DFT results

## monoclinic ordered Si$_{2.5}$Ge$_{0.5}$N$_4$ (#6), +0.75% strain applied along the [100] axis
GGA-PBEsol results
d$_{max}$ from N to its first coordination shell: 1.837 Å
mean ε$_{trans}$: -0.208 %

## rhombohedral ordered In$_{0.4}$Ga$_{0.6}$Sb$_{0.2}$As$_{0.8}$ (#160)
SevenNet-l3i5+D3(BJ) (machine-learned potential) results
polycrystalline shear modulus in the Voigt-Reuss-Hill approximation: 21.87 GPa
E$_{VRH}$: 58.05 GPa
second-order elastic constant C$_{11}$: 86.47 GPa
second-order elastic constant C$_{12}$: 39.25 GPa
second-order elastic constant C$_{13}$: 38.88 GPa
second-order elastic constant C$_{33}$: 96.20 GPa

## orthorhombic SnSi$_2$Ge$_3$ (#44)
GGA-PBEsol results
polycrystalline shear modulus in the Voigt-Reuss-Hill approximation: 47.17 GPa
E$_{VRH}$: 115.6 GPa
ν$_H$: 0.225
theoretical Vickers hardness (H$_v$, empirical model): 7.122 GPa
polycrystalline longitudinal elastic wave velocity v$_l$: 5.350 km/s

## tetragonal InNaO (#123)
GGA-PBE results
D(E) averaged from about 0.4 eV below to about 0.4 eV above E$_F$: 0.239 states/eV per atom

## PbFCl-type ZrOS, -3% strain applied along the [110] axis
r²SCAN results
lowest zone-center optical phonon frequency (negative if imaginary): 165.4 cm⁻¹

## CoPt3Ni2 (C2/m), -1.5% biaxial strain in the (001) plane
EAM (force field) results
strain energy: 4.135 meV atom⁻¹
avg. in-plane stress (+ = tension): -3.514 GPa

## rutile SnO$_2$ (#136), ε$_{biax}$ = -0.8% in the (001) plane
LDA results
strain energy: 1.516 meV atom⁻¹
avg. in-plane stress (+ = tension): -2.614 GPa

## half-Heusler ScPtSb (F-43m)
GGA-PBE results
ν$_H$: 0.294
polycrystalline longitudinal elastic wave velocity v$_l$: 4.480 km/s
polycrystalline transverse sound velocity: 2.420 km/s
Debye temperature from elastic wave velocities: 288.1 K

## Ge
LDA results
theoretical Vickers hardness (H$_v$, empirical model): 7.224 GPa
polycrystalline longitudinal elastic wave velocity v$_l$: 5.005 km/s
polycrystalline transverse sound velocity: 3.012 km/s
Debye temperature from elastic wave velocities: 349.4 K
measured: Knoop hardness = 780 kgf/mm², or 7.65 GPa (diamond, 300 K), longitudinal speed of sound = 5400 m/s (low frequency), transverse speed of sound = 3.18 km/s (298 K, quasi-isotropic), Debye temperature = 374 K (diamond, 300 K)

## W4S5Se3 (Pm)
PBE+D3(BJ) results
atomic volume: 18.3 Å3/atom

## rhombohedral Zn$_7$Se$_2$Te$_5$ (#160), ε$_{biax}$ = -0.8% in the (0001) plane
GGA-PBE results
out-of-plane strain ε$_⊥$ for the (0001) orientation: 0.476 %

## rhombohedral AsI$_3$ (#148), external pressure of 1 GPa
rev-vdW-DF2 results
remark: without LO-TO splitting
highest optical phonon frequency at Γ: 198 cm⁻¹
measured: AsI3 (R-3) at ambient pressure: highest zone-centre phonon = 216 cm⁻¹ (solid-state vibrational spectra)

## CrVO4-type FePO$_4$, ferromagnetically ordered
rSCAN results
remark: doubtful: it includes the strain energy of another functional's geometry
heat of formation: -2.14 eV/atom
measured: FePO4 (phase not stated): formation enthalpy = -299.6 kcal/mol (298 K)

## rhombohedral ordered Cd$_{0.5}$Zn$_{0.5}$S$_{0.75}$Se$_{0.25}$ (#160), +3% strain applied along the [0001] axis
r²SCAN results
cell parameter a: 3.969 Å
cell length c: 82.48 Å
calculated density: 4.698 g/cc
average nearest-neighbor distance: 2.448 Å
shortest bond length from Cd to its first coordination sphere: 2.526 Å
d$_{max}$ from Cd to its first coordination shell: 2.652 Å

## β-tridymite SiO2 (P63/mmc)
PBE0@PBE results
calculated direct gap E$_g$,dir: 7.937 eV
measured: SiO2 (P42/mnm): optical gap = 8.75 eV (single crystal, 290 K, optical absorption threshold)

## tetragonal Ge$_2$SnMgO$_4$ (#99), external pressure of 6 GPa
rVV10 results
cell parameter a: 3.770 Å
cell length c: 7.891 Å
calculated density: 5.215 g/cc
average nearest-neighbor distance: 2.067 Å
shortest bond length from Ge to its first coordination sphere: 2.100 Å
d$_{max}$ from Ge to its first coordination shell: 2.110 Å

## orthorhombic In$_5$AlAs$_4$P$_2$ (#25)
WC results
remark: doubtful: it includes the strain energy of another functional's geometry
heat of formation: -0.25 eV/atom

## Ta2Cl (C2/m)
PET-MAD-S 1.6 (machine-learned potential) results
bulk modulus B: 128 GPa

## Ir
GGA-PBE results
second-order elastic constant C$_{44}$: 255.7 GPa
ν$_H$: 0.238
polycrystalline longitudinal elastic wave velocity v$_l$: 5.415 km/s
polycrystalline transverse sound velocity: 3.173 km/s
Debye temperature from elastic wave velocities: 430.1 K
measured: C44 = 270 GPa (0 K), Poisson's ratio = 0.26 (fcc, 293 K), longitudinal speed of sound = 5.444 km/s (298 K, quasi-isotropic), transverse speed of sound = 3.14 km/s (cubic, 0 K), Debye temperature = 420 K (calorimetric, limit T to 0 K)

## hexagonal WReS$_2$Se$_2$ (#187)
optB88-vdW results
atomic volume: 19.6 Å3/atom

## cubic ordered Ga$_{0.5}$Al$_{0.5}$As (#216)
AM05 results
remark: doubtful: it includes the strain energy of another functional's geometry
heat of formation: -0.38 eV/atom

## VF2 (P42/mnm), -0.5% biaxial strain in the (001) plane
PBE+U results
remark: without LO-TO splitting
highest optical phonon frequency at Γ: 472 cm⁻¹

## BaTlVO4 (Pnma)
PBE+U results
maximum local spin moment: 0.000 μB

## orthorhombic WHfSi$_2$O$_8$ (#44), ε$_{biax}$ = -1% in the (001) plane
PET-OMat-S (machine-learned potential) results
strain energy: 2.656 meV atom⁻¹
avg. in-plane stress (+ = tension): -4.196 GPa